DFT results

| formula | space group | system | functional | remark | result | lab value |
|---|---|---|---|---|---|---|
| SnGe5Se12 | C2 | +1% uniaxial strain along [100] | PBEsol | - | energy relative to the unstrained cell 0.194 meV/atom; uniaxial stress, positive in tension 0.252 GPa | - |
| SrNiCuSi | R3m, rhombohedral | - | r²SCAN | - | formation energy -0.41 eV/atom | - |
| YFe4Cu3O12 | Im-3, cubic | FM configuration | AM05 | - | density of states within about 0.4 eV of the Fermi level 0.617 states/eV per atom; spin polarisation near the Fermi level -20.81 %; largest spin moment on one atom 2.032 μB | - |
| Cs3RbIr2Cl2Br10 | Pmm2 | - | HSE06 | - | largest spin moment on one atom 0.736 μB | - |
| WAs2 | Cmc21 | - | r²SCAN | - | density 10.78 g/cm³; mean distance to the nearest neighbour 2.464 Å; lattice constant a 3.301 Å; lattice constant b 11.73 Å; lattice constant c 5.307 Å; shortest distance from W to another atom 2.591 Å | - |
| Li4CdN2 | C2/m, monoclinic | -1.2% biaxial strain parallel to (0001) | PBE0-1/3 | doubtful | extinction coefficient at 589 nm 0.000 | - |
| NbCr3Al2C2 | P3m1, trigonal | -3% biaxial strain parallel to (0001) | PBEsol | - | energy relative to the unstrained cell 26.45 meV/atom; mean in-plane stress, positive in tension -12.58 GPa | - |
| weberite-type La3NbO7 | Pnma, orthorhombic | +2.4% biaxial strain parallel to (100) | r²SCAN | - | volume 15.6 Å³/atom | unstrained La3NbO7 (Pnma): volume 14.94 Å³/atom (diffraction) |
| Ga4As3Bi | Amm2, orthorhombic | atomic ordering with Pm symmetry | r²SCAN | - | lattice constant a 4.122 Å; lattice constant b 8.263 Å; lattice constant c 11.70 Å; density 5.936 g/cm³; mean distance to the nearest neighbour 2.491 Å | - |
| NbFePd4 | Cmmm, orthorhombic | - | r²SCAN | doubtful: it includes the strain energy of another functional's geometry | formation energy -0.27 eV/atom | - |
| VNi2Zn3 | P4/mmm | on the lattice of NbNi2Zn3 | AM05 | - | density of states within about 0.2 eV of the Fermi level 0.625 states/eV per atom | - |
| In3GaN4 | R-3m, rhombohedral | pressure: 5 GPa | r²SCAN | - | volume 11.6 Å³/atom | - |